Calculated properties

formula & symmetry & case & measured & method & volume [Å³ per atom] \\
\hline
ILaOs & P-3m1 & - & - & vdW-DF-cx & 31.3 \\
RbICl & I4/mmm & - & - & DFT-PBE & 56.0 \\
KScTe₂ & R-3m & - & - & r2SCAN+rVV10 & 31.9 \\
NpFe4Al8 & I4/mmm & - & - & DFT-r2SCAN & 14.7 \\
O₃SiSr & P2₁/c & - & O3SiSr (C2/c): volume 14.92 Å³/atom (293 K, diffraction) & DFT-r2SCAN & 14.7 \\
AsCoS & P2₁/c & - & AsCoS (Pca21): volume 14.49 Å³/atom (diffraction) & DFT-PBE & 14.9 \\
CsI₃Ti & C2/m & - & - & r2SCAN+U & 42.2 \\
B₁₀Ca₃Mn₂ & P2/m & spin-paired calculation & - & DFT-r2SCAN & 10.1 \\
BBe₂Co₄Si & I4/mmm & - & - & DFT-r2SCAN & 8.7 \\
BBeLiN₂ & I-4m2 & - & - & DFT-r2SCAN & 9.4 \\
CuLuP₂Se₆ & P2₁ & - & - & r2SCAN+rVV10 & 25.2 \\
H₃LiNi₂ & Immm & - & - & DFT-r2SCAN & 6.4 \\
KYTe2 & R-3m & - & - & DFT-r2SCAN & 35.7 \\
AlH₆K₂Na & Fm-3m & - & - & DFT-r2SCAN & 13.0 \\
K₂O₁₂STi₆ & C2/m & - & - & r2SCAN+rVV10 & 15.0 \\
C₄RuSc₃ & C2/m & - & volume 11.50 Å³/atom (293 K, diffraction) & DFT-PBE & 11.6 \\
BSiTa & Cmcm & - & - & DFT-r2SCAN & 11.6 \\
AlB₂CoO₆ & R-3 & - & - & DFT-PBE & 8.1 \\
AlP & Aem2 & - & - & DFT-HSE06 & 21.8 \\
B₂Li₃O₆Sc & P2₁/c & - & volume 9.69 Å³/atom (293 K, diffraction) & r2SCAN+rVV10 & 9.5 \\
Cu₂Na₂S₄Ti & P4₂/mcm & - & - & r2SCAN+rVV10 & 19.6 \\
PbSe & C2/m & - & PbSe (Fm-3m): volume 28.71 Å³/atom (diffraction) & DFT-PBE & 32.7 \\
NaPr2OsO6 & P21/c & - & volume 13.06 Å³/atom (294 K, diffraction) & DFT-r2SCAN & 13.2 \\
Ag3BaS2F & P-6m2 & - & - & DFT-r2SCAN & 22.1 \\